Computed values

| Formula | Symmetry | System | Theory | Remark | Result | experiment |
|---|---|---|---|---|---|---|
| trigonal ordered Mg0.25Zn0.75S0.25Se0.75 | P3m1, trigonal | - | PET-OMat-S (machine-learned potential) | - | formation energy from the elements -0.85 eV/atom | - |
| 2H-MoTe2 | P63/mmc | +6.75% shear strain between [1-100] and [0001] | TASK | - | computed direct gap Eg,dir 1.144 eV | unstrained MoTe2 (P63/mmc): smallest direct gap = 1.06 eV (spectroscopic ellipsometry) |
| rhombohedral ZnNiCo2Lu4 | R-3m, rhombohedral | - | HSE03 | - | average volume per atom 18.4 Å3/atom | - |
| URh2Si2 | I4/mmm | - | PBEsol+SOC | - | magnetic moment per atom 0.00 μ_B/atom | - |
| TaZnAl2 | I4/mmm | - | DFT-HSE06 | - | lowest zone-centre optic mode frequency (negative when imaginary) 98.45 1/cm | - |
| C15 ZrCr2 | Fd-3m | - | DFT (LDA) | without LO-TO splitting | highest optical phonon frequency at Γ 362 1/cm | - |
| Hg4Cd2SeTe5 | Cm | - | PET-MAD-S 1.6 (machine-learned potential) | - | average volume per atom 34.4 Å3/atom | - |
| trigonal Al2CrNb3C2 | P3m1, trigonal | - | PET-OMat-S (machine-learned potential) | without LO-TO splitting | highest optical phonon frequency at Γ 646 1/cm | - |
| tetragonal ordered In0.5Al0.5Ni | P4/mmm, tetragonal | - | r²SCAN+rVV10 | - | formation energy from the elements -0.39 eV/atom | - |
| trigonal MoHfSe4 | P-3m1, trigonal | - | r²SCAN+rVV10 | - | Hill shear modulus 29.15 GPa; modulus of elasticity (Hill average) 69.99 GPa; elastic tensor component C11 127.4 GPa; elastic tensor component C12 20.94 GPa; elastic tensor component C13 13.77 GPa; elastic tensor component C33 43.99 GPa | - |
| monoclinic AgCr3S8 | C2/m, monoclinic | - | DFT-HSE06 | - | magnetic moment per atom 0.27 μ_B/atom | - |
| tetragonal Ir4Mg2SrSi4 | I-42m, tetragonal | at 5 GPa | DFT (LDA) | - | electronic DOS in a window of about ±0.4 eV centered on the Fermi energy 0.370 states/eV per atom | - |
| trigonal Sn3Cu5Ni4 | P3m1, trigonal | - | DFT-PBEsol | - | average volume per atom 13.1 Å3/atom | - |
| orthorhombic ordered CuAlSe1.75S0.25 | Imm2, orthorhombic | - | WC | - | electron effective mass m* 0.14 m₀ | - |
| orthorhombic ZnMn5 | Cmmm, orthorhombic | - | DFT-r2SCAN | doubtful | electronic DOS in a window of about ±0.2 eV centered on the Fermi energy 0.879 states/eV per atom; spin polarization near the Fermi level 1.01 %; largest local spin magnetic moment μ_spin 3.060 Bohr magnetons | - |
| Ti6CuRhPt4 | Fmmm | - | HISS | - | electronic DOS in a window of about ±0.4 eV centered on the Fermi energy 0.738 states/eV per atom | - |
| rhombohedral NbCuSe3 | R-3, rhombohedral | - | EV93 | - | electronic DOS in a window of about ±0.2 eV centered on the Fermi energy 0.350 states/eV per atom | - |
| monoclinic GaIn2TeSe2 | Cm, monoclinic | - | HSE06+D3 | - | average volume per atom 30.9 Å3/atom | - |
| monoclinic VHf2ScC4 | P2/m, monoclinic | (010) biaxial strain, ε = -3% | SevenNet-0 (machine-learned potential) | - | E_strain 27.95 meV/atom; mean in-plane stress (negative in compression) -13.26 GPa | - |
| monoclinic SnHgCu2SSe3 | Cm, monoclinic | - | PET-OMat-S+D3(BJ) (machine-learned potential) | - | lowest zone-centre optic mode frequency (negative when imaginary) 30.69 1/cm | - |
| rhombohedral ordered ScTe0.5S0.5 | R-3m, rhombohedral | - | DFT-PBEsol | - | average volume per atom 20.5 Å3/atom | - |
| tetragonal Ni4Pd3Co | I4/mmm, tetragonal | - | PET-OMat-S (machine-learned potential) | without LO-TO splitting | highest optical phonon frequency at Γ 251 1/cm | - |
| orthorhombic FeSc3O6 | Cmc2_1, orthorhombic | - | LAK | not the ground state | hole eff. mass (directional harmonic avg.) 1.786 m₀; largest local spin magnetic moment μ_spin 3.974 Bohr magnetons | - |
| tetragonal WB | I4_1/amd, tetragonal | using the MnB cell parameters | PET-OMat-S (machine-learned potential) | - | Hill shear modulus 387.8 GPa; modulus of elasticity (Hill average) 1007 GPa; elastic tensor component C11 1164 GPa; elastic tensor component C12 667.2 GPa; elastic tensor component C13 595.1 GPa; elastic tensor component C33 1490 GPa | unstrained WB (β, orthorhombic Bf CrB-type, Cmcm): Young's modulus = 608 GPa |
| 36H-SiC | P3m1 | +4.5% shear strain between [0001] and [11-20] | DFT-HSE06 | - | computed direct gap Eg,dir 3.775 eV; E_strain 11.24 meV/atom; τ 7.764 GPa | unstrained SiC (cubic, F-43m): smallest direct gap = 6.0 eV (300 K) |
| PuRh3 | Pm-3m | - | r²SCAN-L | - | average volume per atom 16.0 Å3/atom | volume = 16.11 Å³/atom (diffraction) |
| PbZn4Se5 | I4/mmm | - | DFT-HSE06 | - | computed band-gap energy 0.00 eV | - |
| monoclinic ordered Sc3Sb2Se0.5S0.5 | C2, monoclinic | - | WC | doubtful: it includes the strain energy of another functional's geometry | formation energy from the elements -1.28 eV/atom | - |
| cubic NbCsCl6 | F-43m, cubic | - | DFT-r2SCAN | - | average volume per atom 34.7 Å3/atom | - |
| InGa6P3Sb4 | R3m | - | N12 | - | formation energy from the elements -0.13 eV/atom | - |
| Mn2Pt3Pd3 | P1 | - | DFT-PBEsol | - | crystal density 14.69 g/cm^3; mean nearest-neighbor separation 2.608 Å; cell parameter a 2.739 Å; b lattice parameter 4.774 Å; c-axis lattice parameter 8.917 Å; mean Pd-site bond distance (CN = 12) 2.728 Å | - |
| tetragonal NiMn4Ta5 | P4/mmm, tetragonal | (001) biaxial strain, ε = +3% | DFT-r2SCAN | - | εzz (z normal to the (001) plane) -2.378 % | - |